Calculated properties

- strontium hydride (Fm-3m): PET-OMat-S (machine-learned potential) cell volume per atom 16.9 Å3/atom; vs observed: SrH2 (Pnma): volume 14.93 Å³/atom (293 K, diffraction)
- AsIn2P (P3m1): GFN1-xTB (tight binding) cell volume per atom 27.2 Å3/atom
- CoFeNi (Imm2), -1% uniaxial strain along [010]: EAM (force field) cell volume per atom 11.2 Å3/atom
- NiPd2PtSi2 (P-4m2), -0.75% biaxial strain in the (100) plane: GGA-PBEsol cell volume per atom 14.4 Å3/atom
- pyrochlore lutetium hafnate: GGA-PBEsol cell volume per atom 12.5 Å3/atom
- Ba3OSi (Pm-3m): GGA-PBEsol cell volume per atom 30.4 Å3/atom
- BaHgO2 (R-3m), +1.6% uniaxial strain along [1-100]: PET-MAD-S 1.6 (machine-learned potential) cell volume per atom 24.0 Å3/atom; vs observed: unstrained BaHgO2 (P6322): volume 20.59 Å³/atom (diffraction)
- corundum-type titanium sesquioxide (R-3c): rVV10 cell volume per atom 10.7 Å3/atom; vs observed: volume 10.44 Å³/atom (diffraction)
- N7Nb2Ti5 (C2/m), C2/m order with 48% unlike pairs: GGA-PBE cell volume per atom 9.9 Å3/atom
- Ta3Ga (Cmmm): PET-OMat-S (machine-learned potential) cell volume per atom 17.6 Å3/atom
- Ir2Ni2SiGe3 (Pm), at 12 GPa: AM05 cell volume per atom 13.1 Å3/atom
- KFeP3O9 (R3): PBE+U cell volume per atom 16.1 Å3/atom
- dicobalt silicide (Pnma), spins ferromagnetic: GGA-PBE cell volume per atom 10.6 Å3/atom; vs observed: Co2Si (Pnma): volume 10.89 Å³/atom (diffraction)
- diplatinum silicide (P-62m), -1.5% biaxial strain in the (0001) plane: MACE-MPA-0 (machine-learned potential) cell volume per atom 14.8 Å3/atom; vs observed: unstrained Pt2Si (I4/mmm): volume 15.49 Å³/atom (diffraction)
- Cd3SeTe2 (Cm): bond-order (force field) cell volume per atom 31.7 Å3/atom
- Hf2N3Nb (Cmmm): PET-OMAD-S (machine-learned potential) cell volume per atom 11.1 Å3/atom